Computed values

Within SevenNet-0 (machine-learned potential), Au2Cd2ScY [P4/mmm, tetragonal] (biaxial ε∥ = -3%, (110) plane) is found to have an average volume per atom of 21 Å³/atom.

When MgGeO3 (Pbca) at ambient pressure is measured, the optical gap is 5.68 eV (polycrystal, 295 K, diffuse reflectance). Within TASK, post-perovskite MgGeO3 [Cmcm] (at 8 GPa) is found to have a theoretical Eg^dir of 5.111 eV.

InSb (biaxial ε∥ = -0.8%, (110) plane) was studied in GGA-PBEsol, where its strain energy equals 1.501 meV/atom and its average in-plane normal stress (+ tensile, − compressive) equals -0.669 GPa.

C2MnY [Cmcm, orthorhombic] (90° spiral magnetic order) was studied in r²SCAN (remark: doubtful), where its average volume per atom equals 12 Å³/atom.

Li2TaBiO6 [R3] was studied in DD-RSH-CAM, where its theoretical Eg^dir equals 3.965 eV and its median optical transition energy equals 8.535 eV.

Experimentally, Ru (hexagonal, P63/mmc) has a band gap of 0 eV (a metal, no gap). Within WC, Ru [Pm-3n] is found to have a theoretical energy gap of 0.0 eV.

Within HSE, BIn3P4 [Amm2, orthorhombic] (at the lattice parameters of Ga3BP4) is found to have a theoretical Eg^dir of 0.865 eV.

Co2FeNi [I-4m2, tetragonal] was studied in r²SCAN, where its DOS within ~0.2 eV of EF equals 0.695 states/eV per atom, its mean Fermi velocity ⟨vF⟩ equals 4.041 10⁵ m/s, its spin polarization P close to the Fermi level equals -62.58 %, its highest spin magnetic moment among all atomic sites equals 2.952 Bohr magnetons and its atomic orbital magnetic moment (most magnetic element) equals 0.053 Bohr magnetons.

Measurements on Nb (phase not stated) find a band gap of 0 eV (a metal, no gap). Within AM05, fcc Nb is found to have a theoretical energy gap of 0.0 eV.

CGe4Si4Sn [Cm, monoclinic] was studied in r²SCAN+SOC, where its formation enthalpy equals 0.2 eV per atom.

Ca2InLaS4 [P2/m, monoclinic] (biaxial ε∥ = -1.2%, (001) plane) was studied in SCAN+rVV10, where its strain energy equals 2.332 meV/atom and its average in-plane normal stress (+ tensile, − compressive) equals -0.977 GPa.

Within PET-OMat-S (machine-learned potential), C3SiTaV5 [P3m1, trigonal] is found to have a formation enthalpy of -0.3 eV per atom.

Within HSE, Al2Ga2S5Se [C2, monoclinic] (biaxial ε∥ = +0.75%, (001) plane) is found to have a theoretical Eg^dir of 2.286 eV, a mh* (harmonic average over directions) of 0.628 m_e, a strain energy of 1.446 meV/atom and an average in-plane normal stress (+ tensile, − compressive) of 1.582 GPa.

Experiment gives SrSnO3 (perovskite, Pnma) an optical gap of 4.06 eV. tetragonal SrSnO3 [I4/mcm] was studied in revTPSS, where its theoretical energy gap equals 2.1 eV.

Within HSE, PdAu5Zn4 [Cmmm] (on the lattice of PdAu5Cu4) is found to have a theoretical energy gap of 0.0 eV.

BrInO [Pmmn, orthorhombic] (at the lattice parameters of TlOBr) was studied in HSE06+D3(BJ), where its theoretical energy gap equals 3.3 eV.

W4Mo3 [R-3m] (+2.4% biaxial strain in the (0001) plane) was studied in r²SCAN, where its average volume per atom equals 16 Å³/atom.

RaPtCl6 [R-3m] was studied in BEEF-vdW, where its elastic stiffness constant C33 equals 57.98 GPa, its elastic stiffness constant C44 equals 11.71 GPa, its Voigt-Reuss-Hill Poisson ratio ν_VRH equals 0.302, its longitudinal wave velocity of the polycrystalline aggregate equals 2.442 km/s, its transverse sound velocity vt of the polycrystalline aggregate equals 1.300 km/s and its Debye temperature (elastic) equals 140.6 K.

In experiments on O3PbV (P4mm), the volume is 13.45 Å³/atom (90 K, diffraction). O3PbV [P4/mmm, tetragonal] was studied in r²SCAN, where its average volume per atom equals 12 Å³/atom.

Co4Ge2Ni [R-3m, rhombohedral] (biaxial ε∥ = +0.75%, (0001) plane) was studied in GGA-PBEsol, where its average volume per atom equals 12 Å³/atom.

Within DFT-LDA, Al4As3Ga2Sb3 [P3m1, trigonal] is found to have an average volume per atom of 25 Å³/atom.

Mg4NiPd2Ag [R-3m] was studied in WC, where its DOS within ~0.2 eV of EF equals 0.425 states/eV per atom.

Within GGA-PBEsol, Ag3Cu4 [I4/mmm] (-3% biaxial strain in the (001) plane) is found to have an average volume per atom of 14 Å³/atom.

C5H10N10O2 [P-1, triclinic] was studied in r²SCAN+D3(BJ)-ATM (remark: doubtful), where its average electron effective mass equals 6.40 m_e.

Nb2Ru3Ti3 [Cmmm, orthorhombic] (strained +1.5% in shear between [010] and [100]) was studied in v2-sregTM, where its theoretical energy gap equals 0.0 eV.

Within r²SCAN, CrO6Re [P4/mmm, tetragonal] is found to have a DOS within ~0.2 eV of EF of 0.294 states/eV per atom.

Cu2O5Pb3 [Immm, orthorhombic] was studied in SevenNet-l3i5 (machine-learned potential), where its wavenumber of the lowest-lying optical phonon at the Brillouin zone centre (negative if imaginary) equals -138.9 cm-1.

C2H9N4Te4P [Cc, monoclinic] was studied in DFT-LDA, where its mh* (harmonic average over directions) equals 0.906 m_e.

Within DFT-LDA, B6Co21Mn2 [Fm-3m, cubic] is found to have a net spin moment of 0.7 μB per atom.

Ag4Cu3Al [I4/mmm] was studied in PET-OMAD-S (machine-learned potential), where its formation enthalpy equals 0.0 eV per atom.

Within GGA-PBEsol, WZ AlAs (-2% uniaxial strain parallel to [0001]) is found to have an average transverse strain of 0.426 %.

Within GGA-PBEsol, a freestanding sheet of InSbSiTe4 (at the lattice parameters of InSbGeTe4) (remark: doubtful) is found to have an EA of 4.4 eV.